crystal & symmetry & system & experiment & theory & remark & result \\
\hline
B2 RuAl & Pm-3m & - & - & RPBE & - & electronic DOS in a window of about ±0.2 eV centered on the Fermi energy 0.828 states/eV per atom; mean Fermi velocity ⟨vF⟩ 5.353 10⁵ m/s \\
trigonal Hf2 Se6 Ta1 & P-3m1 & [11-20], [1-100] shear strain component = +4.5% & - & rev-vdW-DF2 & - & electronic DOS in a window of about ±0.2 eV centered on the Fermi energy 0.300 states/eV per atom; energy relative to the unstrained structure 7.124 meV per atom; shear stress σs 2.135 GPa \\
tetragonal Ge2 N4 Si1 Sn1 & I-4 & - & - & r²SCAN+SOC & doubtful & electronic DOS in a window of about ±0.2 eV centered on the Fermi energy 0.136 states/eV per atom \\
hexagonal C2 Ti1 W1 & P-6m2 & - & - & PBE & doubtful & electronic DOS in a window of about ±0.2 eV centered on the Fermi energy 0.387 states/eV per atom \\
WN & P63mc & +4.5% biaxial strain in the (0001) plane, other dimensions held & - & optB88-vdW & - & electronic DOS in a window of about ±0.2 eV centered on the Fermi energy 0.778 states/eV per atom; mean Fermi velocity ⟨vF⟩ 3.426 10⁵ m/s \\
InAlGe & P63/mmc & at 8 GPa & - & PBE & doubtful & electronic DOS in a window of about ±0.2 eV centered on the Fermi energy 0.487 states/eV per atom \\
hexagonal As1 C2 Cl1 Fe4 & P-6m2 & - & - & PBEsol & - & electronic DOS in a window of about ±0.2 eV centered on the Fermi energy 0.708 states/eV per atom; spin polarization near EF -44.23 %; highest spin magnetic moment among all atomic sites 1.119 Bohr magnetons \\
hexagonal Fe1 Ge1 Sc1 & P-62m & ε_[0001] = +1.6%, uniaxial & unstrained Fe1 Ge1 Sc1 (hexagonal Fe2P-type, P-62m): ordered moment = 0.53 μB (single crystal, for Fe, 4 K, single-crystal neutron diffraction) & AM05 & - & electronic DOS in a window of about ±0.2 eV centered on the Fermi energy 1.053 states/eV per atom; spin polarization near EF -53.68 %; highest spin magnetic moment among all atomic sites 1.975 Bohr magnetons \\
monoclinic ordered CoGe0.25Si0.75 & Pm & - & - & PBE & doubtful & electronic DOS in a window of about ±0.2 eV centered on the Fermi energy 0.509 states/eV per atom \\
cubic CoPb2TeO6 & - & +3% (001) biaxial strain & CoPb2TeO6 (P21/c): ordered moment = 2.43 μB (for Co, at 5 K, by neutron diffraction, on a powder) & PBE & not the ground state & electronic DOS in a window of about ±0.2 eV centered on the Fermi energy 0.533 states/eV per atom; spin polarization near EF -99.14 %; highest spin magnetic moment among all atomic sites 2.536 Bohr magnetons; energy relative to the unstrained structure 4.956 meV per atom; average in-plane stress (tensile positive) 2.934 GPa \\
FeB-type HfSi & Pnma & -2% uniaxial strain along [100] & - & LAK & - & electronic DOS in a window of about ±0.2 eV centered on the Fermi energy 0.197 states/eV per atom \\
hexagonal C1 N2 Nb1 W2 & P-6m2 & -2.4% (0001) biaxial strain & - & PBE+SOC & - & electronic DOS in a window of about ±0.2 eV centered on the Fermi energy 0.272 states/eV per atom \\
orthorhombic Ge2 Nb1 Si2 Ti3 & Pmmm & ε_[001] = +1.5%, uniaxial & - & r2SCAN & - & electronic DOS in a window of about ±0.2 eV centered on the Fermi energy 0.555 states/eV per atom; energy relative to the unstrained structure 1.843 meV per atom; σ_uniaxial (tensile > 0) 2.252 GPa \\
orthorhombic Cu1 In1 O6 Sn2 & Amm2 & - & - & LDA & - & electronic DOS in a window of about ±0.2 eV centered on the Fermi energy 0.306 states/eV per atom; spin polarization near EF -86.01 %; highest spin magnetic moment among all atomic sites 0.154 Bohr magnetons \\
hexagonal Cd1 N2 Si1 & P-6m2 & cell parameters taken from ZnSiN2 & - & revTPSS & - & electronic DOS in a window of about ±0.2 eV centered on the Fermi energy 0.339 states/eV per atom; mean Fermi velocity ⟨vF⟩ 5.804 10⁵ m/s \\
orthorhombic Ir2 Mo3 Pt2 W1 & Pmm2 & ε_[010] = +3.6%, uniaxial & - & PBEsol & - & electronic DOS in a window of about ±0.2 eV centered on the Fermi energy 0.579 states/eV per atom; energy relative to the unstrained structure 26.18 meV per atom; σ_uniaxial (tensile > 0) 14.79 GPa \\